Bi5O7I (C2/m): calculated and measured properties

### Volume
| source | value | notes |
|---|---|---|
| HSE06+D3 | 18.07 Å³/atom | calculated |
| r2SCAN+rVV10 | 18.73 Å³/atom | calculated |
| measured | 18.93 Å³/atom | diffraction |